BaMg3TiN4 (Cm) by DFT-r2SCAN -> net magnetization 0.00 μB/atom
Li4CdO3 (Imm2) by DFT-r2SCAN -> net magnetization 0.00 μB/atom
Fe3Co2 (R-3m) by DFT-r2SCAN -> net magnetization 2.43 μB/atom
Sc4AsTe3 (I4/mmm) by r2SCAN+rVV10 -> net magnetization 0.00 μB/atom
ZnBe3Se4 (P-43m) by DFT-r2SCAN -> net magnetization 0.00 μB/atom
FeAl (P4/mmm) by revTPSS -> net magnetization 0.00 μB/atom
Ru2Ge3 (P-4c2) by DFT-HSE06 -> net magnetization 0.00 μB/atom
Y6In3O (Cmc21) by DFT-r2SCAN -> net magnetization 0.00 μB/atom
Hf2Co3Ni4 (C2/m) by DFT-r2SCAN -> net magnetization 0.00 μB/atom
CaCu3Ge4O12 (Im-3) by r2SCAN+U -> net magnetization 0.15 μB/atom
CsCl-type SmCd (Pm-3m) by DFT-r2SCAN (remark: 4f moments left out) -> net magnetization 0.24 μB/atom; vs experimental value: saturation moment per atom 0.025 μB (polycrystal, 77 K, magnetization)
FeCo (R-3m) by DFT-r2SCAN -> net magnetization 2.37 μB/atom; vs experimental value: FeCo (phase not stated): saturation moment per atom 2.4 μB (293 K)
In4AsS3 (I4/mmm) by DFT-r2SCAN -> net magnetization 0.00 μB/atom
Mn5Co6Ge (Immm) by DFT-r2SCAN -> net magnetization 1.75 μB/atom
Nb4Fe3 (P6/mmm) by DFT-r2SCAN -> net magnetization 0.77 μB/atom
Mn2Ga3 (I4/mmm) by DFT-r2SCAN -> net magnetization 0.00 μB/atom
Sr3GaN3 (P63/m) by DFT-r2SCAN -> net magnetization 0.00 μB/atom
SrZrSe3 (Pnma) by HSE06+D3 -> net magnetization 0.00 μB/atom
Fe5Co3 (Im-3m) by DFT-PBEsol -> net magnetization 2.28 μB/atom
BaPd5Si2 (Immm) by DFT-r2SCAN -> net magnetization 0.00 μB/atom
CdAs2 (I4_122) by r2SCAN+rVV10 -> net magnetization 0.00 μB/atom
WC-type TaN by DFT-r2SCAN -> net magnetization 0.00 μB/atom
(SOF3)(PF6) (Pnma) by HSE06+D3 -> net magnetization 0.00 μB/atom
In2Zr3Te6 (C2/m) by r2SCAN+rVV10 -> net magnetization 0.00 μB/atom